First-principles data

Task: estimate the rev-vdW-DF2 result for Ge2Ga2Te5 in P-3m1, #164.
Answer: average volume per atom 27 Å³/atom

Q: What does SevenNet-0 (machine-learned potential) give for ordered PbS0.5Te0.5 in C2/m, #12 (chemically ordered, R-3m)?
A: The average volume per atom is 31 Å³/atom.

Q: What does PBE give for ordered Cd0.75Zn0.25S0.25Se0.75 in R3m, #160?
A: The average volume per atom is 27 Å³/atom.

Task: estimate the PBEsol result for Pt2NCl in P-4m2, #115 (-1.6% (001) biaxial strain).
Answer: average volume per atom 15 Å³/atom

Task: estimate the PBEsol result for ordered Hf0.75Zr0.25O2 in P-42m, #111 (-2% strain applied along the [001] axis).
Answer: average volume per atom 11 Å³/atom

Task: estimate the GFN1-xTB (tight binding) result for ordered Sn0.2Si0.8C in I-4m2, #119 (+3% (100) biaxial strain).
Answer: average volume per atom 12 Å³/atom

Q: What does MACE-MPA-0+D3(BJ) (machine-learned potential) give for Sc4AlN5 in R-3m (+2% biaxial strain in the (0001) plane)?
A: The average volume per atom is 11 Å³/atom.

Task: estimate the PET-OMAD-S (machine-learned potential) result for ordered Ta0.25Nb0.75N in P3m1, #156 (under 9 GPa).
Answer: average volume per atom 10 Å³/atom

Task: estimate the PET-OMat-S (machine-learned potential) result for A15 V3As.
Answer: average volume per atom 13 Å³/atom

Q: What does PBEsol give for In2ZnSe4 in I-4, #82 (-1% (001) biaxial strain)?
A: The average volume per atom is 26 Å³/atom.
As measured, unstrained In2ZnSe4 (I-4) has a volume of 26.60 Å³/atom (diffraction).

Q: What does SevenNet-0 (machine-learned potential) give for Mo4Ru in I4/mmm, #139 (remark: doubtful: it relaxed to a cell whose proportions differ from the given one's by over 8%)?
A: The average volume per atom is 16 Å³/atom.

Task: estimate the r2SCAN result for CdPbSSe in Pmm2, #25.
Answer: average volume per atom 32 Å³/atom

Task: estimate the PET-OMat-S (machine-learned potential) result for Ga5In5CoLa2 in I-4m2, #119 (+0.5% (100) biaxial strain).
Answer: average volume per atom 24 Å³/atom

Task: estimate the PBEsol result for ordered Ga0.5Al0.5As0.5Sb0.5 in R3m, #160.
Answer: average volume per atom 26 Å³/atom

Task: estimate the rev-vdW-DF2 result for WCrTe4 in P-6m2.
Answer: average volume per atom 26 Å³/atom

Q: What does PBEsol give for HfTiW2N4O4 in Cm?
A: The average volume per atom is 13 Å³/atom.

Task: estimate the r2SCAN result for zinc-blende HgSe (-1.2% (001) biaxial strain).
Answer: average volume per atom 30 Å³/atom
As measured, unstrained HgSe (F-43m) has a volume of 28.15 Å³/atom (diffraction).

Q: What does LDA give for InTlNP in R3m, #160 (under 1.5 GPa)?
A: The average volume per atom is 20 Å³/atom.

Q: What does PBEsol give for AgCoSr2 in P4/mmm, #123?
A: The average volume per atom is 25 Å³/atom.

Q: What does PBE give for BiNa2SbO6 in R3, #146?
A: The average volume per atom is 14 Å³/atom.

Task: estimate the GFN1-xTB (tight binding) result for Al3In4P3As4 in R3m, #160 (+1% (0001) biaxial strain).
Answer: average volume per atom 25 Å³/atom

Q: What does PBE give for Ti2CN in R-3m, #166?
A: The average volume per atom is 10 Å³/atom.

Q: What does LDA give for NbHf5N6 in P-3m1, #164 (+1% (0001) biaxial strain)?
A: The average volume per atom is 11 Å³/atom.

Q: What does rev-vdW-DF2 give for WSnSeTe3 in P3m1, #156?
A: The average volume per atom is 27 Å³/atom.